Calculated properties

| Crystal | Space group | Case | Functional | Result | expt. |
|---|---|---|---|---|---|
| TiCoPtAl | #51 | uniaxially strained by -0.75% along [010] | r2SCAN meta-GGA | lattice parameter a 5.487 Å; cell length b 3.651 Å; cell length c 5.480 Å; density 9.948 g/cm³; avg. NN distance r_NN 2.550 Å; smallest first-neighbour distance of platinum 2.584 Å | - |
| Ca4AgAu2Bi | #166 | - | r2SCAN meta-GGA | lattice parameter a 5.104 Å; cell length c 28.27 Å; density 6.803 g/cm³; avg. NN distance r_NN 3.090 Å | - |
| BaScAgSe3 | #11 | (001) biaxial strain, ε = -0.8% | r2SCAN meta-GGA | lattice parameter a 8.274 Å; cell length b 4.121 Å; cell length c 9.548 Å; density 5.636 g/cm³; avg. NN distance r_NN 2.761 Å; smallest first-neighbour distance of barium 3.238 Å | - |
| TiCu2Al | #194 | (0001) biaxial strain, ε = -0.75% | r2SCAN meta-GGA | lattice parameter a 4.077 Å; cell length c 7.628 Å; density 6.107 g/cm³; avg. NN distance r_NN 2.484 Å; smallest first-neighbour distance of aluminum 2.450 Å; distance from aluminum to the furthest atom in its first coordination sphere 2.450 Å | - |
| Sn2Ge3Se2Te3 | #166 | - | r2SCAN meta-GGA | lattice parameter a 4.227 Å; cell length c 52.05 Å; density 6.162 g/cm³; avg. NN distance r_NN 2.970 Å | - |
| Ga2Al8P4Sb5As | #5 | (001) biaxial strain, ε = -1% | HSE06 hybrid DFT | lattice parameter a 5.767 Å; cell length b 28.94 Å; cell length c 5.879 Å; density 3.936 g/cm³; avg. NN distance r_NN 2.471 Å; smallest first-neighbour distance of gallium 2.430 Å | - |
| CAl4Cl6O | R3m | - | rVV10 | lattice parameter a 12.44 Å; cell length c 6.978 Å; density 1.858 g/cm³; avg. NN distance r_NN 1.969 Å | - |
| zirconium dodecaboride (ZrB12) | #225 | (111) biaxial strain, ε = +1.2% | r2SCAN meta-GGA | lattice parameter a 7.446 Å; density 3.556 g/cm³; avg. NN distance r_NN 1.775 Å; smallest first-neighbour distance of zirconium 2.755 Å; distance from zirconium to the furthest atom in its first coordination sphere 2.776 Å; lattice strain perpendicular to the (111) planes -0.221 % | unstrained ZrB12 (cubic UB12 type, Fm-3m): a = 7.407 Å (single crystal, X-ray diffraction); unstrained ZrB12 (cubic, Fm-3m): density 3.63 g/cm³ |